Simulation summary

We ran HSE on a 2D slab of hexagonal GaS (4 layers) and found that its EA is 3.7 eV.
When a tetragonal HfO$_{2}$(100) slab (3.5 Å film) is calculated with LDA, the EA is 2.6 eV. In experiments on HfO2 (phase not stated), the electron affinity is 2.7 eV.
When a TaNbP$_{2}$(010) slab [Pc, no. 7] (14.1 Å film) is calculated with optB88-vdW, the EA is 3.9 eV.
We ran HSE06@PBE on a LiGaS$_{2}$(100) slab [Pmn2$_{1}$, no. 31] (17.1 Å film) and found that its EA is 3.5 eV.
When a high-temperature BaGeO$_{3}$(001) slab (19.3 Å film) is calculated with PBE0@PBE (remark: doubtful: the k-mesh, or the interpolation on it, may be too coarse), the EA is 1.0 eV.
When an alpha-quartz SiO$_{2}$(0001) slab (11.0 Å film) is calculated with PBE+D3(BJ), the EA is 4.2 eV. Experimentally, SiO2 (amorphous) has an electron affinity of 0.9 eV (298 K).
When a rutile GeO$_{2}$(110) slab (12.5 Å film) is calculated with PBE+D3(BJ), the EA is 6.4 eV.
When a neutral Se vacancy in a sheet of GaSe (36-atom cell) is calculated with LDA (remark: doubtful), the EA is 4.7 eV.
When a ScTlSe$_{2}$(11$\bar{2}$0) slab [R$\bar{3}$m, no. 166] (3.9 Å film) is calculated with GGA-PBEsol, the EA is 3.6 eV.
We ran LDA on a tetragonal ZrO$_{2}$(100) slab (5.3 Å film) and found that its EA is 2.3 eV. When ZrO2 (phase not stated) is measured, the electron affinity is 2.07 eV.
We ran LDA on a monoclinic GaAlO$_{3}$(100) slab [C2/m, no. 12] (17.7 Å film) and found that its EA is 4.4 eV.
When a KAgSiO$_{3}$(001) slab [C2/c, no. 15] (7.5 Å film) is calculated with GGA-PBE, the EA is 2.6 eV.
We ran r²SCAN+rVV10 on a 2D slab of Ni$_{2}$Cl$_{3}$Br [C2/m, no. 12] (2 layers) and found that its EA is 5.0 eV.
When a sheet of Al3InGa2TeSe5 is calculated with GGA-PBEsol (remark: doubtful), the EA is 3.9 eV.
We ran GGA-PBE on a clinopyroxene MgGeO$_{3}$(001) slab [C2/c, no. 15] (5.1 Å film) and found that its EA is 3.5 eV.
When a CuPt-ordered Ga$_{2}$AsSb(11$\bar{2}$0) slab (8.5 Å film) is calculated with PBE+D3(BJ), the EA is 4.0 eV.
We ran PBE+D3 on the (010) surface of Si2GeN4 [P21/m] (7.5 Å film) and found that its EA is 4.9 eV.
We ran GGA-PBE on a GeSiN$_{2}$O(010) slab [Cc, no. 9] (5.7 Å film) and found that its EA is 4.4 eV.
We ran PW91 on a PbSnSTe(11$\bar{2}$0) slab [R3m, no. 160] (8.8 Å film) and found that its EA is 3.7 eV.
When a CdZnO$_{2}$(11$\bar{2}$0) slab [P3m1, no. 156] (6.8 Å film) is calculated with r²SCAN, the EA is 4.7 eV.
When a sheet of Ga4TeSeS2 [Cm] (1 ML) is calculated with PBEsol+D3(BJ) (remark: doubtful), the EA is 4.1 eV.
When a B$_{3}$Al$_{2}$As$_{5}$(100) slab [C2, no. 5] (12.4 Å film) is calculated with r²SCAN, the EA is 3.7 eV.
When a Ge$_{2}$N$_{2}$O(010) slab [Cmc2$_{1}$, no. 36] (8.7 Å film) is calculated with PBE0@PBE, the EA is 4.1 eV.
When a GeSiCSn(11$\bar{2}$0) slab [R3m, no. 160] (7.5 Å film) is calculated with r²SCAN, the EA is 4.4 eV.
When a Ga$_{3}$P$_{2}$As(11$\bar{2}$0) slab [P3m1, no. 156] (7.9 Å film) is calculated with GGA-PBE, the EA is 4.0 eV.
When a 2D slab of BiSbSe$_{3}$ [R3m, no. 160] (2 layers) is calculated with PBE+D3(BJ) (remark: doubtful), the EA is 5.1 eV.
We ran LDA on a sheet of ZrPtS2Se2 [Pm] (1 layer) (remark: doubtful) and found that its EA is 5.1 eV.
We ran LDA on a 2D slab of Sn$_{2}$PtS$_{3}$Se$_{3}$ [Cm, no. 8] (1 layer) (remark: doubtful) and found that its EA is 4.9 eV.
When the (11-20) surface of Ga2NP [P3m1] (5.3 Å film) is calculated with GGA-PBEsol, the EA is 4.4 eV.
When a sheet of MgSnIBr5 is calculated with HSE (remark: doubtful), the EA is 5.0 eV.
We ran LDA on a Ge$_{5}$SSe$_{2}$Te$_{2}$(010) slab [Cm, no. 8] (8.0 Å film) and found that its EA is 4.2 eV.
When a β-Ga$_{2}$O$_{3}$(100) slab (6.0 Å film) is calculated with HSE06@PBE, the EA is 4.4 eV. In experiments on it, the electron affinity is 4 eV (single crystal, (100) face, photoemission spectroscopy).